hexagonal Pm2O3: calculated and measured properties

Lattice constant a. In the lab it is 3.802 Å (X-ray diffraction) and 3.81 Å (A-form (hexagonal)). Calculations give 3.785 Å with PBEsol and 3.806 Å with r2SCAN.

Lattice constant c. In the lab it is 5.954 Å (hexagonal A-type). Calculations give 5.974 Å with r2SCAN and 5.908 Å with PBEsol.

Density. In the lab it is 7.49 g/cm³ (A-form (hexagonal)). Calculations give 7.653 g/cm³ with PBEsol and 7.48 g/cm³ with r2SCAN.